First-principles data

formula; space group; case; method; volume [Å³/atom]; measured
Te₅Zr; Cmcm; -; rev-vdW-DF2; 33.5; -
B₂S₆Sr₃; C2/c; -; DFT (r2SCAN); 23.4; volume = 23.05 Å³/atom (diffraction)
BaUSi2O8; Cmcm; -; DFT (r2SCAN); 14.9; -
As₂S₂Te; C2; -; r2SCAN+rVV10; 25.1; -
double perovskite La₂MgO₆Sn; -; -; hybrid DFT (HSE06); 12.9; -
InS₃Sc; Fddd; -; r2SCANh; 22.3; -
FeGa₃Tc₂; P4/mmm; -; DFT (r2SCAN); 13.8; -
Nd5Co2O12; C2/m; -; hybrid DFT (HSE06); 13.8; -
Ir₃Mn; P6₃/mmc; -; DFT (r2SCAN); 13.9; -
RbV5Se8; C2/m; -; r2SCAN+rVV10; 21.1; -
ScNi4Ag; F-43m; -; DFT (r2SCAN); 12.9; -
PrNiO3; R-3c; -; DFT (r2SCAN); 11.1; PrNiO3 (Pnma): volume = 11.11 Å³/atom (diffraction)
In₂N₂TaTi₃; P3m1; -; DFT (r2SCAN); 14.5; -
ordered CaSe₀.₈S₀.₂; Immm; -; DFT (r2SCAN); 25.5; -
Al₃SiY₂; P6/mmm; NSP calculation; DFT (r2SCAN); 21.2; -
Be₃GaTi₂; R3̄m; -; DFT (r2SCAN); 12.1; -
CaIrO3; Cmcm; -; DFT (r2SCAN); 11.3; volume = 11.30 Å³/atom (100 K, diffraction)
Tl2TeS3; Pnma; -; r2SCAN+rVV10; 27.2; volume = 27.41 Å³/atom (293 K, diffraction)
Fe₂Si₂Y; I4/mmm; -; DFT (r2SCAN); 15.6; -
MgB4; Pnma; -; DFT (r2SCAN); 8.9; volume = 9.04 Å³/atom (diffraction)
CsCa(N₃)₃·H₂O; P1̄; -; DFT (r2SCAN); 15.1; -
ordered ZnSnAs₁.₅P₀.₅; C2; -; r2SCAN+rVV10; 24.3; -
Ag₃Al₂Ba; Cmcm; -; DFT (r2SCAN); 22.4; -
La₁₂Ni₆Zn; Im3̄; -; DFT (r2SCAN); 27.6; -
ordered V₃W₁.₅Mo₀.₅; P2₁/m; -; DFT (r2SCAN); 14.2; -
Mg₃Se₂Te; Cc; -; r2SCAN+rVV10; 28.3; -
NbO₆V₂; Amm2; -; r2SCAN+U; 10.7; -
Cl₈Li₂Mg₃; R3̄m; -; DFT (r2SCAN); 21.7; -
CoTiZr; Imma; -; DFT (r2SCAN); 16.1; -
La₃O₃Sb; C2/m; -; hybrid DFT (HSE06); 22.1; volume = 22.02 Å³/atom (293 K, diffraction)
CrB-type GaSc; -; -; DFT (r2SCAN); 19.9; volume = 19.98 Å³/atom (diffraction)
Li3Ho5S8; R-3m; -; DFT (r2SCAN); 20.0; -